Simulation summary

| Formula | Space group | Case | experiment | Theory | Remark | Atomic volume [Å3/atom] |
|---|---|---|---|---|---|---|
| Ag3BiO6 | Cmmm, orthorhombic | - | - | DFT-r2SCAN | - | 14 |
| Li2BaSiO4 | I-42m, tetragonal | (100)-plane biaxial strain: -1% | unstrained Li2BaSiO4 (P63cm): volume = 12.55 Å³/atom (298 K, diffraction) | rigid-ion Morse (force field) | - | 12 |
| ScPtCo2 | P4/mmm, tetragonal | FM configuration | - | DFT-r2SCAN | doubtful: it relaxed to a cell whose proportions differ from the given one's by over 8% | 14 |
| MgTi2O4 | Cmcm, orthorhombic | (001)-plane biaxial strain: -3% | - | PET-OMAD-S (machine-learned potential) | - | 9 |
| MnNi2 | P21/m, monoclinic | - | - | DFT-PBEsol | - | 11 |
| ScSb | P63/mmc | - | ScSb (Fm-3m): volume = 25.05 Å³/atom (diffraction) | DFT-r2SCAN | - | 26 |
| In2GaAl5N8 | Cm, monoclinic | - | - | DFT-PBEsol | - | 12 |
| ferroelectric orthorhombic ZrO2 | - | - | volume = 11.28 Å³/atom (diffraction) | SevenNet-l3i5 (machine-learned potential) | - | 12 |
| WMnFeGa | F-43m, cubic | - | - | DFT-PBEsol | - | 12 |
| wolframite InNbO4 | - | - | volume = 11.96 Å³/atom (diffraction) | PET-MAD-S 1.6 (machine-learned potential) | - | 12 |
| C4H20Cl6Ir2O6 | P-1, triclinic | at 2 GPa | - | rVV10 | - | 10 |
| Sc4AsTeSe3 | P-1, triclinic | ordered, space group P-1, 44% unlike pairs | - | DFT-r2SCAN | - | 24 |